{"formula": "MnIr0.75Pd0.25", "sg": "P4/mmm", "case": "random alloy", "xc": "DFT-r2SCAN", "V/N [A^3/atom]": 13.9}
{"formula": "Cu₂HgSiSe₂.₅S₁.₅", "sg": "Pmn2₁", "case": "chemically disordered alloy", "xc": "DFT-r2SCAN", "V/N [A^3/atom]": 21.2}
{"formula": "Y₂Pd₂Cu₁₅", "sg": "R3̄m", "xc": "DFT-r2SCAN", "V/N [A^3/atom]": 13.7}
{"formula": "Ba₀.₅Ca₀.₅MoO₄", "sg": "I4₁/a", "case": "chemically disordered alloy", "xc": "DFT-r2SCAN", "V/N [A^3/atom]": 14.8}
{"formula": "Au₂SiS₃", "sg": "Cmc2₁", "xc": "r2SCAN+rVV10", "V/N [A^3/atom]": 22.3}
{"formula": "hollandite KV₄O₈", "xc": "DFT-r2SCAN", "V/N [A^3/atom]": 11.1, "experimental value": "volume 11.13 Å³/atom (diffraction)"}
{"formula": "Ca₆Ni₂Ag", "sg": "Immm", "xc": "DFT-r2SCAN", "V/N [A^3/atom]": 28.2}
{"formula": "CoGa₂S₄ (cobalt thiogallate)", "sg": "I4̄", "xc": "DFT-r2SCAN", "V/N [A^3/atom]": 20.7}